First-principles data

Calculations on La3Th (space group P4/mmm) with anisotropic Eliashberg theory in PBEsol yield a T_c (aniso. Eliashberg) of 11.0 K.

With HSE06, we obtain for Sb(TeO3)Br (space group P3m1) a computed direct band gap of 3.01 eV and a computed band-gap energy (incl. SOC) of 2.84 eV.

Calculations on hydrophilite (calcium dichloride) (temperature: 300) with Boltzmann equation in PET-OMAD (on a structure that the potential relaxed and DFT didn't) yield a phonon mean free path at 50% cumulative lattice thermal conductivity at 300 K (BTE, machine-learning potential) of 2.7 nm.

With r²SCAN, we obtain for BaAu2H (space group P-6m2) a formation energy per atom of -0.62 eV/atom.

With r²SCAN, we obtain for CsAg3S2 (space group P-3m1) an electronic part of the relative permittivity at the r²SCAN level of 4.71.

Calculations on AlTi4N5 (space group P4/nmm) with r²SCAN yield a formation energy per atom of -1.82 eV/atom.

Calculations on vanadium diboride (VB2) (space group I41/amd) with phonons alone in r²SCAN, at 300 K yield an electron MFP at 300 K from r²SCAN of 6.0 nm.

Calculations on AlB2-type zirconium boride with r²SCAN, at 300 K with vibrations yield a phonon-corrected volume V at 300 K from the r2SCAN meta-GGA of 10.39 Å3/atom. In experiments on it, the volume is 10.18 Å³/atom (diffraction).